Computed values

Calculations on WSnO4 (space group Pnna, orthorhombic) with HSEsol yield a formation energy of -1.9 eV per atom. In experiments on WSnO4 (phase not stated), the formation enthalpy is -1163 kJ/mol (298 K). With r²SCAN+rVV10, we obtain for Ca2C3 (space group C2/m) a formation energy of -0.3 eV per atom. Calculations on VNbO4F2 (space group P1, triclinic) with r²SCAN+rVV10 yield a formation energy of -2.9 eV per atom. With r²SCAN+U, we obtain for HfNi2PbO6 (space group R3, rhombohedral) a shear modulus of 75 GPa and a Young's modulus of 196 GPa. Calculations on Ru6CoMn (space group Pmm2, orthorhombic) with r2SCAN yield a formation energy of 0.0 eV per atom. With r²SCAN+rVV10, we obtain for Au5MoP4 (space group P-1, triclinic) (no spin) a volume of 18 Å³ per atom. Calculations on beta-Nb2N (space group P-31m) with r2SCAN yield a formation energy of -1.1 eV per atom. Experimentally, it has a formation enthalpy of -255.6 kJ/mol (298.15 K, combustion bomb calorimetry). With r2SCAN, we obtain for Pa2GeS (space group P4/mmm, tetragonal) an energy above competing phases of 18 meV/atom and a states at Fermi level of 0.83 per eV per atom. Calculations on MgCo (space group P4/nmm) with r2SCAN yield a bulk modulus of 73 GPa. With r²SCAN+U, we obtain for ZnFeO2 (space group Pna21) a formation energy of -1.5 eV per atom. With r2SCAN, we obtain for SrO (space group P6_3/mmc, hexagonal) (no spin) a volume of 20 Å³ per atom. Measurements on SrO (Fm-3m) find a volume of 14.99 Å³/atom (diffraction). Calculations on CaF2 (space group P63/m) with r2SCAN yield a volume of 14 Å³ per atom. Experimentally, CaF2 (Fm-3m) has a volume of 13.59 Å³/atom (298 K, diffraction).